Computed values

crystal; measured; theory; volume [Å³/atom]
M'-GdTaO₄; volume 12.61 Å³/atom (diffraction); PET-OMat-S (machine-learned potential); 13.0